DFT results

CrCdAlF6 in P312, No. 149 was studied in r²SCAN, where its total magnetic moment per atom equals 0.33 μB/atom. Within mBEEF, TiTaNbIr in F-43m, No. 216 is found to have a DOS within ~0.2 eV of E_F of 0.744 states/eV per atom and a ⟨v_F⟩ of 3.728 10⁵ m/s. CaH4Se2Br2 in C2/m, No. 12 was studied in PBEsol, where its E_form equals -0.68 eV atom⁻¹. zincite (zinc oxide) (biaxially strained by -3% in the (10-10) plane) was studied in r²SCAN, where its cell volume per atom equals 11.5 Å³/atom. In the lab, unstrained ZnO (P63mc) shows a volume of 11.90 Å³/atom (298 K, diffraction). CdI2-type vanadium diiodide (uniaxial [1-100] strain of -3%) was studied in MACE-MPA-0+D3(BJ) (machine-learned potential), where its lowest zone-center optical phonon frequency (negative if imaginary) equals 95.84 cm⁻¹. CaRhN in P4/mmm, No. 123 was studied in LDA, where its DOS within ~0.4 eV of E_F equals 0.492 states/eV per atom. Fe3Si4 in I4/mmm was studied in r²SCAN, where its lowest zone-center optical phonon frequency (negative if imaginary) equals 74.22 cm⁻¹. Within r²SCAN+D3(BJ), Sc3HgGa2 in P4/mmm, No. 123 is found to have an E_form of -0.64 eV atom⁻¹. MnAlGe (manganese aluminum germanide) in I4mm, No. 107 was studied in HISS, where its lowest zone-center optical phonon frequency (negative if imaginary) equals 220.5 cm⁻¹. Ti2Ir2RhPt3 in Fmmm, No. 69 was studied in HSEsol, where its calculated VBM–CBM gap equals 0.00 eV. Within PBEsol, LaCuAs in P-6m2 is found to have a lowest zone-center optical phonon frequency (negative if imaginary) of 97.03 cm⁻¹, a phonon-limited basal-plane resistivity at 300 K of 66.30 μΩ-cm, a phonon contribution to the c-axis resistivity at 300 K of 105.7 μΩ-cm, an electron-phonon coupling strength λ of 0.707 and an electronic mean free path at T = 300 K of 2.281 nm. L12 NiPt3 was studied in r²SCAN-L, where its DOS within ~0.2 eV of E_F equals 1.568 states/eV per atom, its ⟨v_F⟩ equals 2.881 10⁵ m/s and its largest local magnetic moment (spin contribution) equals 0.853 Bohr magnetons.